Simulation summary

CrMnMoO6 (space group No. 149) was studied in PBEsol (remark: not the ground state), where its calculated VBM–CBM gap equals 0.00 eV.

Within GAM, SnCd2Sr3Ge (space group No. 12) is found to have a density of states within about 0.4 eV of the Fermi energy of 0.630 states/eV per atom.

Ge3Hg3Se5Te (space group No. 12) was studied in r2SCAN, where its E_form equals -0.09 eV atom⁻¹.

ZrFe3Cs2F12 (space group No. 12) was studied in PBE+U, where its V/N equals 18.4 Å³ per atom.

Within PBEsol, cubic perovskite FeBaO3 (+2.4% uniaxial deformation along [001]) is found to have a total magnetic moment per atom of 0.71 μB/atom. When unstrained FeBaO3 (cubic perovskite, Pm-3m) is measured, the saturation moment per atom is 0.7 μB (powder, in a saturating field, magnetisation).

Within r2SCAN, CuSi (space group No. 194) is found to have an E_form of 0.45 eV atom⁻¹.

Within PET-MAD-S 1.6 (machine-learned potential), HgZn3S3Te (space group R3m) is found to have an elastic constant C44 of 19.46 GPa, a polycrystalline Poisson's ratio ν (Hill average) of 0.334, a polycrystalline longitudinal sound velocity of 4.011 km/s, a shear sound speed (polycrystalline) of 2.001 km/s and a θD from the mean sound velocity of 235.1 K.

Within optB88-vdW, InCuBa2O3S (space group No. 129) ([110], [001] shear strain component = +4.5%) (remark: doubtful: the cells may differ in a second way, such as a distortion that only some of them made, so their differences needn't come from the stated change) is found to have an energy difference ΔE with respect to the unstrained lattice of 4.814 meV atom⁻¹.